DFT results

Within r²SCAN, scheelite LuNbO4 in I41/a (-0.5% biaxial strain in the (001) plane) (remark: without LO-TO splitting) is found to have a highest-frequency Γ mode without LO–TO splitting of 804 cm-1.

RbBrF2 in R-3m (biaxially strained by -2.25% in the (0001) plane) was studied in SevenNet-l3i5 (machine-learned potential) (remark: without LO-TO splitting), where its highest-frequency Γ mode without LO–TO splitting equals 373 cm-1.

InGa5B2N8 in R3m was studied in PBEsol (remark: without LO-TO splitting), where its highest-frequency Γ mode without LO–TO splitting equals 1162 cm-1.

Within HSE06, Be3ZnSeTe3 in Pm (+1% biaxial strain in the (100) plane) (remark: without LO-TO splitting) is found to have a highest-frequency Γ mode without LO–TO splitting of 519 cm-1.

CsCaSCl in R3m (keeping the CaTlSCl lattice) was studied in rVV10 (remark: without LO-TO splitting), where its highest-frequency Γ mode without LO–TO splitting equals 278 cm-1.

Within LDA, Cu3AsSe4 in P-43m (at 0.5 gigapascals) (remark: without LO-TO splitting) is found to have a highest-frequency Γ mode without LO–TO splitting of 237 cm-1.

Within PBEsol, SnGe2SiO8 in P-4 (remark: without LO-TO splitting) is found to have a highest-frequency Γ mode without LO–TO splitting of 982 cm-1.

Within r²SCAN, In2Na2OSe3 in C2 (keeping the Na2Ga2OSe3 lattice) (remark: without LO-TO splitting) is found to have a highest-frequency Γ mode without LO–TO splitting of 568 cm-1.

Within r²SCAN, HgAuCsTe2 in Cmme (remark: without LO-TO splitting) is found to have a highest-frequency Γ mode without LO–TO splitting of 193 cm-1.

Within r²SCAN, Zn2Hg2CdSe5 in R3m (remark: without LO-TO splitting) is found to have a highest-frequency Γ mode without LO–TO splitting of 223 cm-1.

Ca3SiO5 in P-43m (keeping the Ca3GeO5 lattice) was studied in r²SCAN (remark: without LO-TO splitting), where its highest-frequency Γ mode without LO–TO splitting equals 898 cm-1.

Within PBEsol, TaAs in I41md (at 8 gigapascals) (remark: without LO-TO splitting) is found to have a highest-frequency Γ mode without LO–TO splitting of 278 cm-1. As measured, TaAs (I41md) has a highest zone-centre phonon of 261 cm⁻¹ (at room temperature, by polarised Raman scattering, on a single crystal).

PdZrSi2 in R-3m was studied in r²SCAN (remark: without LO-TO splitting), where its highest-frequency Γ mode without LO–TO splitting equals 323 cm-1.

Within r²SCAN, Sn2Ge3SiN8 in R3m (remark: without LO-TO splitting) is found to have a highest-frequency Γ mode without LO–TO splitting of 904 cm-1.

Within PBEsol, Pb5S4Te in R-3m (-1% biaxial strain in the (11-20) plane) (remark: without LO-TO splitting) is found to have a highest-frequency Γ mode without LO–TO splitting of 230 cm-1.

Within r2SCAN+D3(BJ), BiZnI in Cmcm (remark: without LO-TO splitting) is found to have a highest-frequency Γ mode without LO–TO splitting of 191 cm-1.

wurtzite BeS (biaxially strained by +0.75% in the (11-20) plane) was studied in SevenNet-l3i5+D3(BJ) (machine-learned potential) (remark: without LO-TO splitting), where its highest-frequency Γ mode without LO–TO splitting equals 577 cm-1.

Within r²SCAN, Zr2S in P63/mmc (remark: without LO-TO splitting) is found to have a highest-frequency Γ mode without LO–TO splitting of 318 cm-1.

TiS2 in I4/m was studied in PBEsol (remark: without LO-TO splitting), where its highest-frequency Γ mode without LO–TO splitting equals 417 cm-1.

1T-TaSe2 in P-3m1 (-2% [1-100] uniaxial strain) was studied in HSE06+D3(BJ) (remark: without LO-TO splitting), where its highest-frequency Γ mode without LO–TO splitting equals 292 cm-1.

Within r²SCAN, alpha-PbO2-type GeO2 in Pbcn (remark: without LO-TO splitting) is found to have a highest-frequency Γ mode without LO–TO splitting of 821 cm-1. In the lab, GeO2 (rutile, P42/mnm) shows a highest zone-centre phonon of 870 cm⁻¹ (B2g Raman).

CuIr3 in P4/mmm was studied in HSE06 (remark: without LO-TO splitting), where its highest-frequency Γ mode without LO–TO splitting equals 239 cm-1.

EuZn2GaSi in I4mm was studied in HISS (remark: without LO-TO splitting), where its highest-frequency Γ mode without LO–TO splitting equals 339 cm-1.

Within PET-OMat-S (machine-learned potential), Ga2V2Y in I4/mmm (at 10 gigapascals) (remark: without LO-TO splitting) is found to have a highest-frequency Γ mode without LO–TO splitting of 292 cm-1.

Within SG4, LiNi2P2 in I4/mmm (+4.5% biaxial strain in the (001) plane) (remark: without LO-TO splitting) is found to have a highest-frequency Γ mode without LO–TO splitting of 460 cm-1.

V3C2N in Immm (biaxially strained by +0.5% in the (001) plane) was studied in PBEsol (remark: without LO-TO splitting), where its highest-frequency Γ mode without LO–TO splitting equals 695 cm-1.

2H-Ag (shear strain of +6.75% between the [0001] and [11-20] directions) was studied in HSE06 (remark: without LO-TO splitting), where its highest-frequency Γ mode without LO–TO splitting equals 167 cm-1.

Zn6SeSTe4 in I222 was studied in PET-OMat-S+D3(BJ) (machine-learned potential) (remark: without LO-TO splitting), where its highest-frequency Γ mode without LO–TO splitting equals 272 cm-1.

Within PET-OMat-S (machine-learned potential), Ti2CSi in Pmn21 (remark: without LO-TO splitting) is found to have a highest-frequency Γ mode without LO–TO splitting of 533 cm-1.

Ni2TiZrGe4 in P4mm was studied in MACE-MPA-0 (machine-learned potential) (remark: without LO-TO splitting), where its highest-frequency Γ mode without LO–TO splitting equals 260 cm-1.

B11 AgTi (+2.4% [110] uniaxial strain) was studied in EAM (force field) (remark: without LO-TO splitting), where its highest-frequency Γ mode without LO–TO splitting equals 258 cm-1.

RbCsHOBr in Cm was studied in PBEsol (remark: without LO-TO splitting), where its highest-frequency Γ mode without LO–TO splitting equals 3652 cm-1.